Calculated properties

VSn2TaO8 (Immm) | PBEsol | B_0 204 GPa
silver gallium telluride (I4/mcm, #140) | HSE06 | computed VBM–CBM gap 0.00 eV [measured: AgGaTe2 (chalcopyrite, I-42d): band gap = 1.32 eV (298 K, direct)]
Pb7SSe4Te2 (R-3m, #166), uniaxially strained by +0.8% along [11-20] | PBEsol (remark: doubtful: the gap is so narrow that the bands may be inverted) | electron band mass 0.11 m_e
scheelite-type barium molybdate, uniaxially strained by -3% along [100] | PBEsol | volume per atom 16.2 Å^3/atom [measured: unstrained BaMoO4 (I41/a): volume = 16.67 Å³/atom (298 K, diffraction)]
MgMnZn (P4/nmm, #129) | PBEsol+DMFT | computed VBM–CBM gap 0.00 eV
Ca6In2O (Fm-3m, #225), +1% (110) biaxial strain | PBEsol | density of electronic states g(E) within roughly 0.2 eV on either side of the Fermi level 1.063 states/eV per atom | E_strained − E_unstrained 1.094 meV atom⁻¹ | average in-plane normal stress (+ tensile, − compressive) 0.768 GPa
Rn (Im-3m), at 1.5 GPa | TASK | computed VBM–CBM gap 7.93 eV
Mo3RhPt2 (P3m1) | r²SCAN | crystallographic density D_x 14.12 g/cm³ | nearest-neighbor distance averaged over all atoms 2.697 Å | unit-cell edge length a 2.754 Å | lattice parameter c 13.99 Å | average of the 12 shortest interatomic distances from the Mo site 2.801 Å
Cd2ZnS2Se (Imm2, #44) | Stillinger-Weber (force field) | volume per atom 24.1 Å^3/atom
Ni4Ag5Cu (P4/mmm) | HSE06 | density of electronic states g(E) within roughly 0.2 eV on either side of the Fermi level 0.265 states/eV per atom | spin polarization ratio near the Fermi energy -10.73 % | largest local magnetic moment (spin contribution) 0.987 μB
LaCuO3 (R-3c), +1% biaxial strain in the (0001) plane | r²SCAN | unit-cell edge length a 5.551 Å | lattice parameter c 13.05 Å | crystallographic density D_x 7.164 g/cm³ | nearest-neighbor distance averaged over all atoms 2.063 Å | smallest first-neighbour distance of copper 1.960 Å | maximum first-shell bond length around copper 1.960 Å [measured: unstrained LaCuO3 (trigonal, R-3c): a = 5.499, c = 13.217 Å]
Rb2TeCl4I2 (I4/m, #87) | PET-OMat-S (machine-learned potential) | formation energy from the elements -1.28 eV/atom
Mg3YLu2Rh2Au (Amm2, #38) | PET-OMat-S (machine-learned potential) | lowest zone-centre optic mode frequency (negative when imaginary) 65.63 cm⁻¹
B2 MnNi | PBEsol (remark: doubtful: the cell's symmetry or starting geometry may have kept it from a lower structure) | crystallographic density D_x 8.211 g/cm³ | nearest-neighbor distance averaged over all atoms 2.462 Å | unit-cell edge length a 2.843 Å | average of the 12 shortest interatomic distances from the Ni site 2.589 Å [measured: a = 2.97 Å (β, cubic, powder, precipitate isolated from aged Fe-Ni-Mn martensite, X-ray diffraction)]
PtPdGe2 (Pmn21), +0.75% biaxial strain in the (001) plane | rev-vdW-DF2 | density of electronic states g(E) within roughly 0.2 eV on either side of the Fermi level 0.268 states/eV per atom
α-O (C2/m), started as C2/m | HSE06+D3 | net spin moment 1.00 μ_B/atom
KNp2Te6 (Immm, #71) | SevenNet-l3i5 (machine-learned potential) (remark: without LO-TO splitting) | highest phonon wavenumber at q = 0 (without LO–TO splitting) 157 cm⁻¹
CdHg4SeTe4 (Imm2) | r²SCAN | computed VBM–CBM gap 0.00 eV
SrPbSnO4 (Cmcm, #63) | r²SCAN (remark: doubtful) | electron band mass 0.51 m_e
Rh7Sn3 (C2/m, #12), uniaxially strained by +3% along [010] | WC | computed VBM–CBM gap 0.00 eV
NaSnTe2 (I4/mcm, #140) | vdW-DF-cx | volume per atom 31.2 Å^3/atom
Be2Mg3Se2Te3 (R3m), -2% biaxial strain in the (0001) plane | PBEsol | electron band mass 0.21 m_e
Sr2HfTiO6 (I4/m, #87), [001], [110] shear strain component = +3% | MACE-MPA-0 (machine-learned potential) | E_strained − E_unstrained 2.622 meV atom⁻¹ | tangential stress 2.615 GPa
TaMoAuAl5 (Pmm2), +1% biaxial strain in the (100) plane | r²SCAN | volume per atom 15.7 Å^3/atom